Task: estimate the PET-MAD-S 1.6 (machine-learned potential) result for marcasite-type FeSe2 (space group Pnnm) (remark: without LO-TO splitting).
Answer: highest-frequency Γ mode without LO–TO splitting 299 1/cm

Task: estimate the PBEsol result for W3Ta2CN4 (space group P-6m2, hexagonal) (remark: without LO-TO splitting).
Answer: highest-frequency Γ mode without LO–TO splitting 711 1/cm

Q: What does PBE give for ZrGeO4 (space group P-4m2, tetragonal) (remark: without LO-TO splitting)?
A: The highest-frequency Γ mode without LO–TO splitting is 675 1/cm.
In the lab, ZrGeO4 (I41/a) shows a highest zone-centre phonon of 802 cm⁻¹ (powder, Raman spectroscopy).

Task: estimate the PET-OMat-S (machine-learned potential) result for ordered AlAs0.5Sb0.5 (space group C222, orthorhombic) (remark: without LO-TO splitting).
Answer: highest-frequency Γ mode without LO–TO splitting 354 1/cm

Task: estimate the r2SCAN result for RhLaSi3 (space group I4mm, tetragonal) (+1.2% shear strain between [100] and [001]) (remark: without LO-TO splitting).
Answer: highest-frequency Γ mode without LO–TO splitting 361 1/cm

Task: estimate the MACE-MPA-0 (machine-learned potential) result for Nb2InCsO7 (space group P4/mmm, tetragonal) (remark: without LO-TO splitting).
Answer: highest-frequency Γ mode without LO–TO splitting 875 1/cm

Task: estimate the PET-OMat-S (machine-learned potential) result for Mo3W2Ta2 (space group C2/m, monoclinic) (remark: without LO-TO splitting).
Answer: highest-frequency Γ mode without LO–TO splitting 229 1/cm

Task: estimate the PBE result for TiCaO2Te (space group P3m1, trigonal) (+6.75% shear strain between [0001] and [1-100]) (remark: without LO-TO splitting).
Answer: highest-frequency Γ mode without LO–TO splitting 552 1/cm

Task: estimate the GFN1-xTB (tight binding) result for ordered Ge0.2Si0.8C (space group P3m1, trigonal) (remark: without LO-TO splitting).
Answer: highest-frequency Γ mode without LO–TO splitting 768 1/cm

Q: What does MACE-MPA-0 (machine-learned potential) give for Hf5CN4 (space group R-3m, rhombohedral) (remark: without LO-TO splitting)?
A: The highest-frequency Γ mode without LO–TO splitting is 501 1/cm.

Task: estimate the SevenNet-0 (machine-learned potential) result for Ta3Mo3N4 (space group P4mm) (+1% uniaxial strain along [110], other dimensions held) (remark: without LO-TO splitting).
Answer: highest-frequency Γ mode without LO–TO splitting 556 1/cm

Q: What does PET-OMAD-S (machine-learned potential) give for GaZnPtBa (space group R3m, rhombohedral) (remark: without LO-TO splitting)?
A: The highest-frequency Γ mode without LO–TO splitting is 200 1/cm.

Task: estimate the PBEsol result for Ag2SnBr6 (space group Fm-3m) (remark: without LO-TO splitting).
Answer: highest-frequency Γ mode without LO–TO splitting 231 1/cm

Task: estimate the MACE-MPA-0 (machine-learned potential) result for gray tin (Sn) (remark: without LO-TO splitting).
Answer: highest-frequency Γ mode without LO–TO splitting 158 1/cm
As measured, Sn (alpha-Sn, diamond structure, Fd-3m) has a highest zone-centre phonon of 197 cm⁻¹ (film, Raman spectroscopy).

Q: What does SevenNet-l3i5 (machine-learned potential) give for ordered Cd0.5Zn0.5Se (space group R3m, rhombohedral) (+3% biaxial strain in the (0001) plane) (remark: without LO-TO splitting)?
A: The highest-frequency Γ mode without LO–TO splitting is 193 1/cm.

Task: estimate the r2SCAN result for MgCd2SeTe2 (space group P3m1) (remark: without LO-TO splitting).
Answer: highest-frequency Γ mode without LO–TO splitting 296 1/cm